AsGa4In3P6 (space group R3m) by GFN1-xTB (tight binding) => volume 23.9 Å³/atom
MnFe2ZnN (space group P4/mmm), +2% biaxial strain in the (110) plane by PBEsol => volume 10.4 Å³/atom
AsBaGeRh2 (space group I4mm), +1.5% biaxial strain in the (001) plane by MACE-MPA-0 (machine-learned potential) => volume 22.3 Å³/atom
AgAsLu2Se2 (space group I-4m2) by r2SCAN => volume 29.9 Å³/atom
dicesium pentafluoroaluminate (space group P4/mmm) by SCAN => volume 20.6 Å³/atom; vs experimental value: Cs2AlF5 (Pmn21): volume = 19.29 Å³/atom (295 K, diffraction)
MgVO2 (space group C2/m), +1% uniaxial strain along [100] by MACE-MPA-0+D3(BJ) (machine-learned potential) => volume 10.3 Å³/atom
half-Heusler CoGeV by PET-OMat-S (machine-learned potential) => volume 14.0 Å³/atom
HfMgNi2 (space group Cmmm) by SOGGA => volume 14.9 Å³/atom
GeRu2SiY (space group I4mm), +2% biaxial strain in the (001) plane by rMS-RPBEl => volume 17.5 Å³/atom
B4NbTi3 (space group Cm) by PBEsol => volume 10.6 Å³/atom
HfIn9Zr2 (space group Fmmm) by PET-OMat-S (machine-learned potential) => volume 22.8 Å³/atom
FeMnSnV (space group F-43m) by SCAN (remark: doubtful: a missing or small moment may come from starting with too little spin, or none) => volume 13.0 Å³/atom
BaCu2Ga2Sr (space group P-3m1) by HSE06 => volume 26.1 Å³/atom
Co4MoSi6W (space group I4/mmm) by r2SCAN => volume 11.6 Å³/atom
dilithium peroxide (space group P42/mnm) by HSE06 => volume 9.7 Å³/atom; vs experimental value: LiO (P63/mmc): volume = 8.47 Å³/atom (diffraction)
A15 IrMo3, at 5 GPa by AM05 => volume 14.8 Å³/atom